Computed values

Calculations on Sm2CoGa3 in Pmm2, orthorhombic with r2SCAN+rVV10 yield an energy of formation of -0.57 eV/atom.
With r2SCAN, we obtain for Y15ZrSi16 in Cmm2, orthorhombic an energy of formation of -0.89 eV/atom.
Calculations on α-trizinc divanadate with HSE06 yield an energy of formation of -2.02 eV/atom.
With r2SCAN+rVV10, we obtain for zinc-blende CdSe in F-43m an energy of formation of -0.73 eV/atom. As measured, CdSe (hexagonal, P63mc) has a formation enthalpy of -136 kJ/mol.
Calculations on Y4IrSe3 in Cmmm, orthorhombic with r2SCAN+rVV10 yield an energy of formation of -1.76 eV/atom.
With r2SCANh, we obtain for CaCd15Be8O24 in P1, triclinic an energy of formation of -1.83 eV/atom.
With r2SCAN, we obtain for KLuZnSe3 in Cmcm, orthorhombic an energy of formation of -1.59 eV/atom.
Calculations on δ′-dititanium nitride (non-spin-polarized) with r2SCAN+rVV10 yield an energy of formation of -1.49 eV/atom. In experiments on Ti2N (P42/mnm), the formation enthalpy is -397.4 kJ/mol (handbook value quoted as experimental).
Calculations on Sr2TcO4 in I4/mmm with r2SCAN+rVV10 yield an energy of formation of -2.68 eV/atom.
With r2SCAN, we obtain for Hf2ZrSnN in Cmcm, orthorhombic an energy of formation of -1.06 eV/atom.
Calculations on AgHf8Zr7O32 in P1, triclinic with r2SCAN yield an energy of formation of -3.49 eV/atom.
With r2SCAN, we obtain for LaRh3 in R-3m an energy of formation of -0.55 eV/atom.
Calculations on SrCaAl4 in F-43m, cubic with r2SCAN yield an energy of formation of -0.31 eV/atom.
With r2SCAN, we obtain for Y6Bi17PtO36 in P1, triclinic an energy of formation of -1.83 eV/atom.
With HSE06, we obtain for Ca2Si2As3P in C2 an energy of formation of -0.67 eV/atom.
Calculations on Fe6Ni5Rh in Cmmm with r2SCAN yield an energy of formation of -0.10 eV/atom.
Calculations on Ag8In8AsTe15 in C2, monoclinic with HSEsol yield an energy of formation of -0.33 eV/atom.
With r2SCAN, we obtain for U2ScNi9 in R3m, rhombohedral (non-spin-polarized) an energy of formation of -0.24 eV/atom.
With HSE06+D3, we obtain for Cd2SeS in P3m1, trigonal an energy of formation of -0.71 eV/atom.
Calculations on SrBe(PO4)F in Cc, monoclinic with r2SCAN+rVV10 yield an energy of formation of -3.19 eV/atom.
With r2SCAN, we obtain for RhCu3 in I4/mmm an energy of formation of 0.04 eV/atom.
Calculations on Ca2VO4Br in Pbcm, orthorhombic with r2SCAN yield an energy of formation of -3.00 eV/atom.
With r2SCAN+rVV10, we obtain for CaY in R-3m, rhombohedral an energy of formation of 0.05 eV/atom.
Calculations on Na2ReO3 in C2/m, monoclinic with r2SCAN yield an energy of formation of -1.70 eV/atom.